compound  symmetry  theory  result  expt.
InSbTe3  Cmc2_1, orthorhombic  HSE06  calculated min. direct gap 1.46 eV  -
hexagonal perovskite Ba5Nb4O15  -  r2SCANh  calculated min. direct gap 4.07 eV; calculated band-gap energy (incl. SOC) 4.03 eV; crystallographic density Dx 6.28 g/cm^3; E_compound − E_competing phases -43 meV per atom  smallest direct gap = 3.9 eV (powder, diffuse reflectance), band gap = 3.91 eV (powder, diffuse reflectance onset)
MgHg3Te4  P-43m  HSE06  calculated min. direct gap 0.77 eV  -
Cu3N  Pm-3m, cubic  HSE06  calculated min. direct gap 1.61 eV  Cu3N (Pm-3m): smallest direct gap = 2.21 eV (film, deposited in pure N2 at 3.5 Pa, Tauc plot)